Simulation summary

MoNb7N8 [Pmmm] was studied in MACE-MPA-0 (machine-learned potential), where its E_form equals -0.82 eV atom⁻¹. monoclinic Ni3CoSiGe3 [Pm] was studied in vdW-DF-cx (remark: doubtful: it includes the strain energy of another functional's geometry), where its E_form equals -0.34 eV atom⁻¹. Within PET-OMAD-S+D3(BJ) (machine-learned potential), ClF3 [Cmc21] is found to have a cell volume per atom of 15.5 Å3/atom. Experiment gives ClF3 (P21/c) a volume of 16.09 Å³/atom (diffraction). K6CoGe2O8 [P-1] was studied in PBE+U, where its E_form equals -1.95 eV atom⁻¹. rhombohedral ordered In1.5Al0.5O3 [R3] (under biaxial strain of -1.2% in the (0001) plane) was studied in HSE06@PBE, where its theoretical Eg^dir equals 3.539 eV. Within GGA-PBE, GaAlAsSb [P3m1] (+1% uniaxial strain along [1-100]) is found to have a total energy per atom referenced to zero strain of 0.559 meV atom⁻¹ and a σ (uniaxial, tension positive) of 0.765 GPa. hexagonal GaSr6N5 [P63/mcm] was studied in GGA-PBEsol, where its cell volume per atom equals 20.5 Å3/atom. In the lab, it shows a volume of 20.85 Å³/atom (173 K, diffraction). Within HSE06@PBE, tetragonal SnCdO2 [P4mm] (under 2 GPa pressure) is found to have a theoretical Eg^dir of 1.590 eV. trigonal InCoAu2 [P3m1] was studied in SevenNet-l3i5 (machine-learned potential), where its cell volume per atom equals 17.2 Å3/atom. rhombohedral Sn2InAgLi4 [R-3m] was studied in PET-MAD-S 1.6 (machine-learned potential), where its cell volume per atom equals 18.2 Å3/atom. Within PET-OMAD-S (machine-learned potential), tetragonal MoVC2 [P4/mmm] (under biaxial strain of +1.5% in the (110) plane) is found to have a total energy per atom referenced to zero strain of 8.713 meV atom⁻¹ and a mean biaxial stress (tension positive) of 9.429 GPa. R8 Ge [R-3] was studied in GGA-PBE, where its mean density of states in a window of roughly ±0.2 eV centred on EF equals 0.141 states/eV per atom and its energy relative to the P43212 phase equals 7.35 meV atom⁻¹.